{"compound": "ScInN2", "space_group": "R-3m", "system": "biaxial ε_∥ = -2.4%, (0001) plane", "method": "DFT-PBEsol", "volume [A^3/atom]": 11.4}
{"compound": "wurtzite AlN", "space_group": "P63mc", "system": "-2.4% biaxial strain in the (10-10) plane", "method": "r²SCAN+D3(BJ)", "volume [A^3/atom]": 10.0, "experimental value": "unstrained AlN (P63mc): volume 10.43 Å³/atom (diffraction)"}
{"compound": "WPdSi", "space_group": "Cm", "method": "DFT (LDA)", "electronic density of states near the Fermi level (within about 0.4 eV) [states/eV per atom]": 0.547}
{"compound": "WMo3S8", "space_group": "P-6m2", "method": "rVV10", "mass per unit volume [g cm⁻³]": 5.439, "avg. NN distance r_NN [Å]": 2.438, "a-axis length [Å]": 3.216, "lattice parameter c [Å]": 24.82, "mean distance between the sulfur site and the 3 closest atoms [Å]": 2.438}
{"compound": "NaBiO2", "space_group": "P4mm", "method": "vdW-DF-cx", "remark": "doubtful", "direction-averaged hole mass m_h (harmonic mean) [m_0]": 1.681}
{"compound": "PtPdGeSi", "space_group": "Pmn21", "method": "MACE-MPA-0 (machine-learned potential)", "volume [A^3/atom]": 15.8}
{"compound": "GeSiO4", "space_group": "Pmn21", "system": "shear strain of +4.5% between the [001] and [100] directions", "method": "PBE+D3", "direction-averaged hole mass m_h (harmonic mean) [m_0]": 1.336}
{"compound": "Nb3Ga", "space_group": "Pm-3m", "system": "using the Nb3Si cell parameters", "method": "DFT-PBE", "calculated bandgap energy [eV]": 0.00, "experimental value": "unstrained Nb3Ga (A15, Pm-3n): band gap 0 eV (a metal, no gap)"}
{"compound": "rock-salt sodium bromide", "system": "biaxial ε_∥ = -1.2%, (001) plane", "method": "GW (G₀W₀@LDA)", "calculated smallest direct gap [eV]": 6.520, "experimental value": "unstrained NaBr (Fm-3m): optical gap 6.7 eV (lowest absorption peak)"}
{"compound": "HfWFe2", "space_group": "P4/mmm", "method": "SevenNet-l3i5 (machine-learned potential)", "compression modulus [GPa]": 191}
{"compound": "Ni3Al4", "space_group": "C2/m", "system": "uniaxial strain ε = -0.8% along [100]", "method": "EAM (force field)", "E_strained − E_unstrained [meV atom⁻¹]": 0.370, "uniaxial stress (+ tensile, − compressive) [GPa]": -1.024}
{"compound": "rutile tin(IV) oxide", "space_group": "P42/mnm", "method": "DFT-PBE", "direction-averaged hole mass m_h (harmonic mean) [m_0]": 1.499}